{"compound": "ordered Sn0.125Ge0.875", "space_group": "P3m1, #156", "method": "DFT (r2SCAN)", "softest optical mode frequency at q = 0 (negative if unstable) [cm-1]": 44.42, "mean phonon thermal conductivity κph at a temperature of 300 K [W m-1 K-1]": 28.02, "lattice thermal conductivity perpendicular to the c axis at 300 K [W m-1 K-1]": 31.60, "c-axis κ_lat at 300 K [W m-1 K-1]": 20.88, "mean κ_lat of the monoisotopic crystal at T = 300 K [W m-1 K-1]": 31.11, "expt.": "Sn0.125Ge0.875 (alloy, Fd-3m): thermal conductivity = 5.2 W/(m K) (film, 700 nm, 295 K, Raman thermometry)"}
{"compound": "TlK2RbBr4", "space_group": "P2/m, #10", "method": "DFT (PBEsol)", "softest optical mode frequency at q = 0 (negative if unstable) [cm-1]": 29.99, "average high-frequency dielectric constant": 3.087, "static refractive index n(0) averaged over directions": 1.757}